Simulation summary

- Al2Ru3ReLu2 (Pn-3m, cubic): DFT-r2SCAN largest atomic moment 0.37 μB, magnetisation 0.06 T, size of the spin polarisation at Fermi level 7 %, lead of parallel spins over the best other order 2 meV per magnetic atom
- CuTiF6 (copper(II) hexafluorotitanate) (P21/c, monoclinic): r2SCAN+U largest atomic moment 0.73 μB, magnetisation 0.00 T, size of the spin polarisation at Fermi level 0.0 %, lead of parallel spins over the best other order -52 meV per magnetic atom
- CrLaGe3 (P63/mmc, hexagonal): DFT-PBE largest atomic moment 1.45 μB, magnetisation 0.15 T, size of the spin polarisation at Fermi level 63 %, lead of parallel spins over the best other order 5.1 meV per magnetic atom [observed: ordered moment 1.22 μB (hexagonal BaNiO3-type, for Cr, neutron diffraction), saturation moment per atom 0.25 μB (hexagonal)]
- OsUB4 (Pbam, orthorhombic): DFT-r2SCAN (remark: the magnetic order is undecided) largest atomic moment 1.52 μB, magnetisation 0.00 T, size of the spin polarisation at Fermi level 0.0 %, lead of parallel spins over the best other order -8 meV per magnetic atom
- Cs3Ni2As3O10 (P1, triclinic): r2SCAN+U largest atomic moment 1.71 μB, magnetisation 0.00 T, lead of parallel spins over the best other order -5 meV per magnetic atom
- NiSb2Si2O10 (P21/c, monoclinic): r2SCAN+U (remark: the magnetic order is undecided) largest atomic moment 1.72 μB, magnetisation 0.13 T, lead of parallel spins over the best other order 0.0 meV per magnetic atom
- Fe2O(SO4)2(OH)·H2O (P1, triclinic): r2SCAN+U largest atomic moment 3.98 μB, magnetisation 0.00 T, lead of parallel spins over the best other order -9 meV per magnetic atom
- V2O3 (P-1): r2SCAN+U largest atomic moment 1.81 μB, magnetisation 0.00 T, lead of parallel spins over the best other order -62.8 meV per magnetic atom [observed: V2O3 (C2/c): ordered moment 1.2 μB (for V, neutron diffraction)]
- MnIr2Al4 (Immm): DFT-r2SCAN largest atomic moment 2.45 μB, magnetisation 0.00 T, size of the spin polarisation at Fermi level 0.0 %, lead of parallel spins over the best other order -25 meV per magnetic atom
- ZnMnCl4 (Fdd2): r2SCAN+U largest atomic moment 4.48 μB, magnetisation 0.00 T, lead of parallel spins over the best other order -14 meV per magnetic atom
- Li3Mn2Sb3O12 (P1): r2SCAN+U (remark: the magnetic order is undecided) largest atomic moment 4.17 μB, magnetisation 0.11 T, lead of parallel spins over the best other order -11 meV per magnetic atom
- Na2LiGdBr6 (R3): r2SCAN+rVV10 (remark: the magnetic order is undecided) largest atomic moment 6.97 μB, magnetisation 0.28 T, lead of parallel spins over the best other order 0.0 meV per magnetic atom
- FeCo2Si (Fm-3m, cubic): DFT-r2SCAN largest atomic moment 3.10 μB, magnetisation 1.59 T, size of the spin polarisation at Fermi level 70 % [observed: ordered moment 2.6 μB (L2_1 full Heusler, for Fe, 300 K, XMCD at L2), saturation magnetisation 1.546 T (bulk)]
- BeMnZr (Imma, orthorhombic): r2SCAN+rVV10 largest atomic moment 3.31 μB, magnetisation 0.00 T, size of the spin polarisation at Fermi level 0.0 %, lead of parallel spins over the best other order -51 meV per magnetic atom
- Zr2TiI6 (R-3m): r2SCAN+rVV10 largest atomic moment 1.51 μB, magnetisation 0.00 T, lead of parallel spins over the best other order -106 meV per magnetic atom
- Rb2MnBr5 (P4/mmm): r2SCAN+U largest atomic moment 2.01 μB, magnetisation 0.08 T
- NbMn2H7 (Cc): DFT-r2SCAN largest atomic moment 3.18 μB, magnetisation 0.00 T, size of the spin polarisation at Fermi level 0.0 %, lead of parallel spins over the best other order -76 meV per magnetic atom
- UAu2Al2 (P-3m1): DFT-r2SCAN largest atomic moment 2.50 μB, magnetisation 0.00 T, size of the spin polarisation at Fermi level 0.0 %, lead of parallel spins over the best other order -34 meV per magnetic atom
- Mn2NiSe4 (C2/m, monoclinic): r2SCAN+rVV10 largest atomic moment 3.79 μB, magnetisation 0.54 T, size of the spin polarisation at Fermi level 83 %, lead of parallel spins over the best other order 68.6 meV per magnetic atom
- TlCrCl3 (C2/c): r2SCAN+rVV10 largest atomic moment 3.35 μB, magnetisation 0.00 T, lead of parallel spins over the best other order -52 meV per magnetic atom
- FeTe (Cmme): r2SCAN+U+rVV10 largest atomic moment 3.30 μB, magnetisation 0.00 T, lead of parallel spins over the best other order -195.1 meV per magnetic atom [observed: FeTe (P4/nmm): ordered moment 2 μB (for Fe, approximate value, slight excess Fe, neutron diffraction)]
- Sc2Ti2C (P-3m1): DFT-r2SCAN (remark: the magnetic order is undecided) largest atomic moment 0.40 μB, magnetisation 0.00 T, size of the spin polarisation at Fermi level 0.0 %, lead of parallel spins over the best other order -1 meV per magnetic atom
- VZrF6 (Fm-3m, cubic): DFT-HSE06 largest atomic moment 2.28 μB, magnetisation 0.00 T, lead of parallel spins over the best other order -2 meV per magnetic atom
- Co3ZnO4 (Pmn21, orthorhombic): DFT-r2SCAN largest atomic moment 2.36 μB, magnetisation 0.00 T, lead of parallel spins over the best other order -61.2 meV per magnetic atom